Calculated properties

Formula & Space group & experiment & Theory & Result \\
\hline
AgMnF4 & P-1 & - & DFT-PBE & theoretical Eg 1.30 eV \\
spinel MnCr2S4 & Fd-3m & volume = 18.45 Å³/atom (diffraction) & r2SCAN+rVV10 & volume per atom 18.2 Å³ per atom \\
InSnSe2 & No. 160 & - & vdW-DF-cx & formation energy from the elements -0.39 eV atom⁻¹ \\
Li2CoSn & No. 216 & - & DFT-PBE & density ρ 5.44 g/cm3; energy relative to the most stable decomposition products 125 meV per atom; crystal binding energy relative to isolated atoms 3.02 eV atom⁻¹; DOS at the Fermi level 0.72 per eV per atom \\
LaPt2Al3 & No. 63 & - & DFT-r2SCAN & formation energy from the elements -1.06 eV atom⁻¹ \\
Cs2NaLaAs2 & No. 115 & - & HSE06 with spin-orbit coupling & minimum direct gap minus fundamental gap from HSE06 with spin-orbit coupling 0.00 eV; Eg(HSE06) − Eg(HSE06+SOC) 0.03 eV \\
Pd2AsSe3 & P21 & - & DFT-r2SCAN & magnetic moment 0.00 Bohr magnetons per atom \\
GeSbI2 & No. 156 & - & DFT-r2SCAN & theoretical Eg 0.42 eV \\